DFT results

When trigonal PdPtSb₂ (P3̄m1, No. 164) is calculated with HISS, the volume is 20 Å³ per atom.

When monoclinic ordered Ba₀.₅Sr₀.₅Ge₂P₂ (P2/m, No. 10) is calculated with rVV10, the volume is 24 Å³ per atom.

We ran r2SCAN on cubic MgHf₃N (Pm3̄m, No. 221) and found that its volume is 18 Å³ per atom.

We ran r2SCAN on tetragonal NaHgSb (P4/nmm, No. 129) and found that its volume is 28 Å³ per atom.

When monoclinic ordered Ba₀.₂₅Sr₀.₂₅Ca₀.₅O₂ (C2/m, No. 12) is calculated with MS1, the volume is 15 Å³ per atom.

When tetragonal ZnAl₂GeN₄ (I4̄2m, No. 121) is calculated with PET-MAD-S 1.6 (machine-learned potential), the volume is 11 Å³ per atom.

We ran optB88-vdW on rhombohedral ordered Ge₀.₆Sn₀.₄S₀.₆Se₀.₄ (R3m, No. 160) (at 2 gigapascals) and found that its volume is 24 Å³ per atom.

When cubic TiMnCoSn (F4̄3m, No. 216) is calculated with HSE06, the volume is 14 Å³ per atom.

We ran r2SCAN on KNa2Au3Sb2 (R-3m) and found that its volume is 27 Å³ per atom.

We ran r2SCAN on YLu3Zr2P6 (Amm2) and found that its volume is 20 Å³ per atom.

When orthorhombic Ga₂AlN₂P (Imm2, No. 44) is calculated with PBEsol, the volume is 14 Å³ per atom.

We ran HSE06 on rhombohedral Al₇As₂Sb₅ (R3m, No. 160) (-1% uniaxial strain parallel to [112̄0]) and found that its volume is 27 Å³ per atom.

When L12 HfPt3 (Pm-3m) is calculated with PBEsol, the volume is 16 Å³ per atom. In the lab, HfPt3 (P63/mmc) shows a volume of 15.83 Å³/atom (diffraction).

We ran MACE-MPA-0 (machine-learned potential) on Cs2GaScO4 (P2/m) and found that its volume is 16 Å³ per atom.

We ran LDA on Si5GeSn4 (I-4m2) (at 8 GPa) and found that its volume is 23 Å³ per atom.

When monoclinic ordered Ta₀.₅Nb₀.₅PtAu₄ (C2/m, No. 12) is calculated with HISS, the volume is 17 Å³ per atom.

When monoclinic Cs₂ScAlTe₄ (C2, No. 5) ((001)-plane biaxial strain: +3%) is calculated with SOGGA11 (remark: doubtful: it relaxed to a cell whose proportions differ from the given one's by over 8%), the volume is 60 Å³ per atom.

When monoclinic PtSeSO₈ (Cm, No. 8) ((010)-plane biaxial strain: +0.8%) is calculated with rVV10, the volume is 14 Å³ per atom.

We ran LDA on PtAu (P4/mmm) (1 + 1 superlattice) and found that its volume is 16 Å³ per atom.

We ran PET-OMAD-S+D3(BJ) (machine-learned potential) on HgBe4S5 (I-4m2) and found that its volume is 16 Å³ per atom.

We ran LDA on ZnSbAs2 (Cm) and found that its volume is 21 Å³ per atom.

When NiCuIn4 (P4/mmm) is calculated with HSE06, the volume is 20 Å³ per atom.

When hexagonal MoN (P6₃/mmc, No. 194) (+0.5% uniaxial strain parallel to [0001]) is calculated with r2SCAN, the volume is 10 Å³ per atom. In experiments on unstrained MoN (P63mc), the volume is 10.01 Å³/atom (diffraction).

When orthorhombic Nb₃B₄ (Immm, No. 71) is calculated with PBEsol, the volume is 10 Å³ per atom. In experiments on it, the volume is 10.97 Å³/atom (diffraction).